Task: estimate the PBE+D3(BJ) result for rock salt rubidium hydride.
Answer: formation energy per atom -0.23 eV atom⁻¹
In experiments on it, the formation enthalpy is -52.3 kJ/mol (powder, tabulated standard enthalpy of formation).

Task: estimate the PBEsol result for NbO8TiV2 (Pm, monoclinic).
Answer: formation energy per atom -2.61 eV atom⁻¹

Task: estimate the PBE+D3(BJ) result for Sb2OS2 (P4/nmm).
Answer: formation energy per atom -0.69 eV atom⁻¹

Task: estimate the PBEsol result for Co6TaTi (P-6m2, hexagonal).
Answer: formation energy per atom -0.26 eV atom⁻¹

Q: What does MACE-MPA-0 (machine-learned potential) give for Pb2V (P6_222, hexagonal)?
A: The formation energy per atom is 0.54 eV atom⁻¹.

Task: estimate the PBE result for Fe4Co3 (R-3m).
Answer: formation energy per atom 0.08 eV atom⁻¹

Task: estimate the r2SCAN+rVV10 result for hafnia (P-3m1, trigonal).
Answer: formation energy per atom -3.67 eV atom⁻¹
As measured, HfO2 (phase not stated) has a formation enthalpy of -273.6 kcal/mol (298.15 K, combustion calorimetry).

Task: estimate the LDA result for ordered Sn0.25Ge0.625Si0.125 (P3m1, trigonal).
Answer: formation energy per atom 0.07 eV atom⁻¹

Task: estimate the MACE-MPA-0 (machine-learned potential) result for Co2Mn3NiSi6 (Cmmm, orthorhombic).
Answer: formation energy per atom -0.31 eV atom⁻¹

Task: estimate the PBEsol result for BrNaSiSr2 (P4mm, tetragonal).
Answer: formation energy per atom -0.68 eV atom⁻¹

Q: What does MACE-MPA-0 (machine-learned potential) give for Al2NPSr4 (Amm2, orthorhombic)?
A: The formation energy per atom is -0.41 eV atom⁻¹.

Q: What does BLYP give for CoNi3Si8 (R-3m, rhombohedral) (remark: doubtful: it includes the strain energy of another functional's geometry)?
A: The formation energy per atom is -0.13 eV atom⁻¹.